Calculations on the (3 -1 1)-oriented surface of Ir [Fm-3m, cubic] (off-cut from (100), not reconstructed) with LDA on rescaled PBEsol geometries (remark: not checked against measurements) yield a workfunction of 5.7 eV.

With r2SCAN+rVV10, we obtain for Cr/Ru(0001) surface alloy with 0.25 ML Cr in the top layer (remark: the added element's arrangement is assumed) a workfunction of 5.0 eV.

Calculations on the (3 2 -1)-oriented surface of Si2 W1 (C11b structure, unreconstructed, vicinal to (110), third lowest-energy edge termination in PBEsol at midway chemical potentials, whose least coordinated atom is W with 5 neighbours, with 1 fewer Si atom per period than the crystal and its terraces would have) with r2SCAN+rVV10 on rescaled PBEsol geometries (remark: not checked against measurements) yield a workfunction of 4.0 eV.

Calculations on the (11-21) surface of Ni2Al3 [P-3m1] (outer planes as cut: Ni/Al/Al/Ni at depths of 0.0/0.4/0.9/1.3 Å, axes: 4.0 × 4.0 × 4.9 Å) with rev-vdW-DF2 (remark: not checked against measurements) yield a workfunction of 4.4 eV.

With LDA on rescaled PBEsol geometries, we obtain for a (11-28)-oriented surface of Co [P63/mmc, hexagonal] (off-cut from (0001), not reconstructed) (remark: not checked against measurements) a workfunction of 4.8 eV. As measured, Co (hcp, P63/mmc) has a work function of 5 eV.

Calculations on the (310) surface of CoSi [P213] (outer planes as cut: Si/Co/Co/Si at depths of 0.0/0.1/0.2/0.3 Å) with RPBE//rev-vdW-DF2 (remark: not checked against measurements) yield a workfunction of 4.6 eV. Measurements on CoSi (P213) find a work function of 4.87 eV (polycrystal).

Calculations on a (111)-oriented surface of Hf1 Si1 [Pnma, orthorhombic] (outer planes as cut: Si/Hf/Si/Si at depths of 0.0/0.1/0.8/1.2 Å, axes: 6.9 × 3.8 × 5.2 Å) with r2SCAN+rVV10//rev-vdW-DF2 (remark: not checked against measurements) yield a workfunction of 4.2 eV.

With r2SCAN+rVV10//rev-vdW-DF2, we obtain for a (101)-oriented surface of Mo1 Si2 [I4/mmm, tetragonal] (outer planes as cut: Si/Si/Mo/Si at depths of 0.0/1.0/2.0/3.0 Å, axes: 3.2 × 3.2 × 7.9 Å) (remark: not checked against measurements) a workfunction of 5.8 eV. In the lab, Mo1 Si2 (I4/mmm) shows a work function of 4.5 eV.

With RPBE on rescaled PBEsol geometries, we obtain for a (354)-oriented surface of Cu [Fm-3m, cubic] (off-cut from (111), not reconstructed) (remark: not checked against measurements) a workfunction of 4.4 eV. Experiment gives Cu (Fm-3m) a work function of 4.48 eV (clean surface).

With r2SCAN+rVV10//rev-vdW-DF2, we obtain for a (213)-oriented surface of Al3 Nb1 [I4/mmm, tetragonal] (outer planes as cut: Nb/Al/Al/Al at depths of 0.0/0.4/0.7/1.1 Å, axes: 3.8 × 3.8 × 8.6 Å) (remark: not checked against measurements) a workfunction of 3.9 eV.

Calculations on Sb/W(110) surface alloy with 0.25 ML Sb in the top layer with r2SCAN+rVV10 (remark: the added element's arrangement is assumed) yield a workfunction of 4.4 eV.

Calculations on a (111)-oriented surface of Pt1 Si1 [Pnma, orthorhombic] (outer planes as cut: Pt/Si/Si/Pt at depths of 0.0/0.1/0.2/0.3 Å, axes: 5.7 × 3.6 × 6.0 Å) with optB88-vdW//rev-vdW-DF2 (remark: not checked against measurements) yield a workfunction of 5.0 eV. As measured, Pt1 Si1 (Pnma) has a work function of 5.4 eV (300 K).

Calculations on the (113) surface of CoSi2 (fluorite structure, unreconstructed, terrace ending in a whole Si-Co-Si layer, vicinal to (111), third lowest-energy edge termination in PBEsol at midway chemical potentials, whose least coordinated atom is Co with 4 neighbours, with 1 fewer Si atom per period than the crystal and its terraces would have) with RPBE on rescaled PBEsol geometries (remark: not checked against measurements) yield a workfunction of 4.0 eV.

Calculations on a (110)-oriented surface of Al1 Mo3 [Pm-3n, cubic] (outer planes as cut: Al2/Mo2/Mo2/Mo2 at depths of 0.0/0.9/1.8/2.6 Å) with RPBE//rev-vdW-DF2 (remark: not checked against measurements) yield a workfunction of 4.1 eV.

With RPBE, we obtain for bare NiSi(010), in the setting Pnma, whose b is the shortest axis (remark: the thin slab distorts; the surface is metastable, as it has a lower form) a workfunction of 4.7 eV.

With r2SCAN+rVV10//rev-vdW-DF2, we obtain for the (102) surface of Ni2Si [Pnma] (outer planes as cut: Ni2/Ni/Ni/Si at depths of 0.0/0.5/0.9/1.1 Å, axes: 5.0 × 3.7 × 7.0 Å) (remark: not checked against measurements) a workfunction of 4.8 eV. Measurements on Ni2Si (Pnma) find a work function of 4.9 eV.

Calculations on a (100)-oriented surface of Al1 Cu1 [C2/m, monoclinic] (outer planes as cut: Al/Al/Cu/Cu at depths of 0.0/0.3/1.2/1.3 Å, axes: 12.1 × 4.1 × 6.9 Å) with optB88-vdW//rev-vdW-DF2 (remark: not checked against measurements) yield a workfunction of 4.2 eV.

With RPBE//rev-vdW-DF2, we obtain for a (112)-oriented surface of Al3 Ti1 [I4/mmm, tetragonal] (axes: 3.8 × 3.8 × 8.6 Å) (remark: not checked against measurements) a workfunction of 4.1 eV.

Calculations on the (111) face of silver with r2SCAN+rVV10 yield a workfunction of 4.5 eV.

Calculations on a (101)-oriented surface of Ir1 Si1 [Pnma, orthorhombic] (outer planes as cut: Ir2/Ir2/Si/Si at depths of 0.0/1.7/1.9/2.5 Å, axes: 5.6 × 3.3 × 6.3 Å) with r2SCAN+rVV10//rev-vdW-DF2 (remark: not checked against measurements) yield a workfunction of 4.7 eV. Experiment gives Ir1 Si1 (Pnma) a work function of 5.08 eV (photoemission in UHV).

With DFT (r2SCAN), we obtain for a (110)-oriented surface of Ru1 Si1 [Pm-3m, cubic] (16.5 Å thick slab, relaxed (1×1) surface cell, cleaved between planes 2.06 Å apart, both surfaces terminated by Ru and Si) a workfunction of 5.0 eV.

Calculations on a (100)-oriented surface of Al1 Ir1 [Pm-3m, cubic] (outer planes as cut: Al/Ir/Al/Ir at depths of 0.0/1.5/3.0/4.5 Å) with RPBE//rev-vdW-DF2 (remark: not checked against measurements) yield a workfunction of 4.2 eV.

With optB88-vdW//rev-vdW-DF2, we obtain for a (210)-oriented surface of Mo3 Si1 [Pm-3n, cubic] (outer planes as cut: Mo/Si/Mo/Mo4Si at depths of 0.0/0.5/1.1/1.6 Å) (remark: not checked against measurements) a workfunction of 4.3 eV.

Calculations on the (100) surface of RhAl [Pm-3m] (17.9 Å slab, with a stepped cut in a cell of 4.21 × 4.21 Å) with DFT (r2SCAN) (remark: r2SCAN probably overstates the clean faces' magnetism) yield a workfunction of 4.2 eV.